PdPb$_2$ [I4/mcm] by AM05 -> a-axis lattice constant 6.888 Å, cell length c 5.804 Å; vs expt.: a = 6.849, c = 5.833 Å (CuAl2 type, X-ray diffraction)
SeO2 [P42/mbc] by B3LYP -> computed minimum direct energy gap 5.73 eV
B1 CsF by GGA-PBEsol (remark: of the electrons alone, at long wavelengths) -> real part of the refractive index 1.56, birefringence 0.000; vs expt.: refractive index = 1.48 (at 390 nm)
Bi12GeO20 [I23] by RPBE -> a-axis lattice constant 10.511 Å; vs expt.: a = 10.146 Å (cubic, 298 K)
zincblende InAs [F$\bar{4}$3m] by SCAN -> volume 28 Å³/atom; vs expt.: volume = 27.79 Å³/atom (diffraction)
α-Li$_2$IrO$_3$ by HSE06+D3 -> site-resolved spin magnetic moment of Ir 0.58 Bohr magnetons; vs expt.: ordered moment = 0.4 μB (for Ir, 5.9 K, neutron powder diffraction)
rock-salt HfN [Fm-3m] by GGA-PBE -> volume 12 Å³/atom; vs expt.: volume = 11.53 Å³/atom (diffraction)
Ta$_4$AlC$_3$ [P6$_3$/mmc] by r2SCAN0 -> bulk modulus B 268 GPa; vs expt.: bulk modulus = 261 GPa (powder, anvil cell compression)
KEuSiS$_4$ [P2$_1$] by r2SCAN meta-GGA -> cohesion energy 4.28 eV/atom
rutile CrO$_2$ [P4$_2$/mnm] by r2SCAN+U -> site-resolved spin magnetic moment of Cr 1.91 Bohr magnetons
B2 RuGa [Pm$\bar{3}$m] by vdW-DF3-opt2 -> volume 14 Å³/atom; vs expt.: volume = 13.64 Å³/atom (diffraction)
bcc Mo by r2SCAN meta-GGA -> longitudinal sound speed c$_l$ 6.60 km s⁻¹, shear wave velocity 3.53 km s⁻¹, θ$_{Debye}$ 467 K; vs expt.: longitudinal speed of sound = 6.25 km/s (polycrystal, 295 K), transverse speed of sound = 3.4 km/s (293 K), Debye temperature = 450 K (bcc)
antifluorite Rb$_2$O [Fm$\bar{3}$m] by BLYP -> a-axis lattice constant 6.990 Å; vs expt.: a = 6.76 Å (anti-fluorite, 298 K)
α-USi$_2$ by BEEF-vdW -> volume 18 Å³/atom; vs expt.: volume = 18.14 Å³/atom (diffraction)
hcp Cd by r2SCAN meta-GGA -> bulk modulus B 48 GPa; vs expt.: bulk modulus = 46.7 GPa (hcp)
half-Heusler TiCoSn by revPBE -> a-axis lattice constant 5.989 Å; vs expt.: a = 5.997 Å (diffraction)
NaCl-type NdN by vdW-DF-cx -> a-axis lattice constant 5.120 Å; vs expt.: a = 5.15 Å (NaCl type)
Hg$_7$InS$_6$Cl$_5$ [P$\bar{1}$] by GGA-PBE -> formation enthalpy -0.5 eV/atom
type-II clathrate Na$_3$Si$_{17}$ by revPBE+D3 -> formation enthalpy 0.0 eV/atom
hcp Zn [P63/mmc] by PET-OMAD, harmonic, on a structure that the potential relaxed and DFT didn't (remark: the same as without the splitting, since it has no polar mode) -> ω$_{max}$(Γ) with LO-TO splitting 159 cm⁻¹
RbFeMo$_2$O$_8$ [P$\bar{3}$m1] by revPBE+D3 (remark: D3 may have made this false; without LO-TO splitting) -> highest phonon wavenumber at q = 0 (without LO–TO splitting) 931 cm⁻¹
δ-NbNi$_3$ by GGA-PBEsol -> volume 12 Å³/atom; vs expt.: volume = 12.44 Å³/atom (diffraction)
triclinic CuWO$_4$ by vdW-DF-cx -> formation enthalpy -1.7 eV/atom; vs expt.: formation enthalpy = -1105 kJ/mol (298 K)
La$_4$Cu$_6$MnS$_{10}$ [P$\bar{1}$] by r2SCAN+D3 (remark: D3 may have made this false) -> volume 19 Å³/atom; vs expt.: volume = 19.36 Å³/atom (diffraction)
chernovite (YAsO$_4$) by PBE0 -> computed band-gap energy 6.9 eV
orthorhombic FeTe$_2$ by MS2 -> net spin moment 0.0 μ_B/atom
Sr$_2$Nb$_2$O$_7$ [Cmc2$_1$] by r2SCAN0 -> computed minimum direct energy gap 5.52 eV; vs expt.: band gap = 4.1 eV ((110) layered perovskite)
B20 CoSi [P2$_1$3] by r2SCAN+D3 -> net spin moment 0.0 μ_B/atom
Ca3Fe2Si3O12 [Ia-3d] by revPBE -> single-crystal elastic constant C33 224 GPa, single-crystal elastic constant C44 68.4 GPa, single-crystal elastic constant C66 68.4 GPa; vs expt.: C44 = 85 GPa (andradite, garnet, single crystal, 298 K, 96 mol% andradite)
rocksalt LaSe [Fm$\bar{3}$m] by HSEsol -> a-axis lattice constant 6.023 Å; vs expt.: a = 6.066 Å (NaCl type)
V2CAs [P63/mmc] by LAK -> formation enthalpy -0.5 eV/atom
Cs$_2$CuCl$_4$ [Pnma] by r2SCAN+rVV10 -> site-resolved spin magnetic moment of Cu 0.58 Bohr magnetons